Simulation summary

rigid-ion Morse (force field) gives ordered Mg0.5Zn0.5SnO3 in R3 a mean atomic volume of 11.3 Å^3/atom.
PBE+D3(BJ) gives SrSnTe3 in P63/mmc a density of electronic states g(E) within roughly 0.2 eV on either side of the Fermi level of 0.714 states/eV per atom.
PET-OMat-S (machine-learned potential) predicts that In2Sb2SeSTe4 in Imm2 has a min. optical phonon freq. at Γ (imag. as negative) of -60.86 cm^-1.
WC predicts that TaZrSi2 in R-3m (-2% biaxial strain in the (0001) plane) (remark: doubtful: it includes the strain energy of another functional's geometry) has an energy relative to the unstrained structure of 6.108 meV/atom.
GGA-PBE predicts that Mn2CuAuIn8 in P422 (+2% uniaxial strain along [110]) has a density of electronic states g(E) within roughly 0.4 eV on either side of the Fermi level of 0.553 states/eV per atom, an electron spin polarization in an energy window around E_F of 1.56 %, a highest spin magnetic moment among all atomic sites of 3.409 μB, an energy relative to the unstrained structure of 1.633 meV/atom and a uniaxial stress (tension positive) of 1.278 GPa.
GGA-PBEsol gives ordered Ta0.5Nb0.5N in Pmm2 (+2% biaxial strain in the (001) plane) a maximum first-shell Ta–neighbour separation r_max of 2.245 angstrom and a strain along the (001) plane normal of -1.055 %.
optB88-vdW predicts that Fe3Co4Ni2Si3 in P-3m1 has a magnetic moment per atom of 1.08 μB/atom.
GGA-PBEsol gives ScGa3O6 in Cm a D_calc of 5.205 g/cc, an average distance from each atom to its closest neighbor of 1.879 angstrom, an a-axis length of 12.54 angstrom, a lattice constant b of 3.109 angstrom, a lattice constant c of 5.885 angstrom and a lattice angle β of the conventional cell of 103.2 deg.
r²SCAN gives BN in P63/mmc (started as NiAs type) (remark: doubtful: it includes the strain energy of another functional's geometry) a relative energy vs. the P63/mmc polymorph of 1967 meV/atom.
PET-OMAD-S+D3(BJ) (machine-learned potential) predicts that ordered In0.5Ga0.5P0.5Sb0.5 in Pmm2 has a min. optical phonon freq. at Γ (imag. as negative) of 50.87 cm^-1.
GLLB-SC gives ordered LiTa0.5Nb0.5O3 in R3 (-2% uniaxial strain along [0001]) (remark: doubtful) an electron band mass of 1.71 m_0.
AM05 gives TiNbGe2Si2 in F222 an E_f of -0.56 eV per atom.
LDA predicts that WReS4 in Cm (+3% biaxial strain in the (100) plane) has a calculated energy band gap of 0.00 eV.
GGA-PBE gives ordered Ga1.5In0.5O3 in Cm (at 5 GPa) an a-axis length of 12.57 angstrom, a lattice constant b of 3.146 angstrom, a lattice constant c of 5.955 angstrom, a D_calc of 6.079 g/cc, an average distance from each atom to its closest neighbor of 1.894 angstrom and a shortest In–neighbor distance in the first coordination shell of 2.110 angstrom.
GFN1-xTB (tight binding) gives SnGeSi6 in Pm (+0.75% uniaxial strain along [010]) a mean atomic volume of 23.3 Å^3/atom.
GGA-PBE predicts that SnZnO2 in C2/m has a mean atomic volume of 13.9 Å^3/atom.
RPBE gives GeBiSbS4 in I-4m2 a mean atomic volume of 25.7 Å^3/atom.
rSCAN gives YScO3 in P3m1 (on the lattice of LaScO3) an electron band mass of 0.98 m_0.
GGA-PBE gives AlP in R-3m (on the lattice of GaP) an average distance from each atom to its closest neighbor of 2.305 angstrom and an average nearest-neighbor distance at the 4-coordinate Al site of 2.433 angstrom.
PET-OMat-S (machine-learned potential) gives RuCoPtSi6 in I4mm a mean atomic volume of 14.8 Å^3/atom.
r²SCAN gives LiAuSb in P4222 a mean atomic volume of 22.5 Å^3/atom.
LDA predicts that defect chalcopyrite HgGa2Se4 (-0.75% uniaxial strain along [001]) has an electron band mass of 0.10 m_0.
GGA-PBEsol gives ordered AlP0.5As0.25Sb0.25 in Pmm2 (+1% uniaxial strain along [010]) an energy relative to the unstrained structure of 0.720 meV/atom and a uniaxial stress (tension positive) of 1.028 GPa.
GGA-PBEsol predicts that CrCoSeTe in P3m1 has a mean atomic volume of 17.7 Å^3/atom.
GGA-PBE gives YCr4Mn4Fe4 in I4/mmm an a-axis length of 8.245 angstrom and a lattice constant c of 4.742 angstrom.
WC gives fluorite-type Al2Cu (at 5 GPa) a density of electronic states g(E) within roughly 0.2 eV on either side of the Fermi level of 0.275 states/eV per atom and an avg. Fermi velocity v_F of 11.47 10⁵ m/s.
PET-OMAD-S (machine-learned potential) gives Sc5In2N7 in C2/m a mean atomic volume of 11.5 Å^3/atom.
CHGNet 0.3.0 (machine-learned potential) gives Ta5O12 in C2 (remark: doubtful: it relaxed to a cell whose proportions differ from the given one's by over 8%) a min. optical phonon freq. at Γ (imag. as negative) of 52.48 cm^-1.
r²SCAN predicts that Ga2PAs in Cm (-2% biaxial strain in the (100) plane) has a calculated energy band gap of 1.34 eV. In experiments on unstrained Ga2PAs (alloy, F-43m), the band gap is 2.0 eV (300 K).
GGA-PBE predicts that δ-TiN has a density of electronic states g(E) within roughly 0.2 eV on either side of the Fermi level of 0.407 states/eV per atom and an avg. Fermi velocity v_F of 7.264 10⁵ m/s.
GGA-PBE predicts that HfWO4 in P21 (+3% biaxial strain in the (001) plane) has an a-axis length of 5.231 angstrom, a lattice constant b of 5.193 angstrom, a lattice constant c of 5.182 angstrom, a D_calc of 10.31 g/cc, an average distance from each atom to its closest neighbor of 2.079 angstrom and a shortest Hf–neighbor distance in the first coordination shell of 2.085 angstrom.
GGA-PBE gives Ag5CuSn2 in Pm (-1.5% uniaxial strain along [100]) a maximum first-shell Sn–neighbour separation r_max of 3.127 angstrom and a mean transverse normal strain of 0.577 %.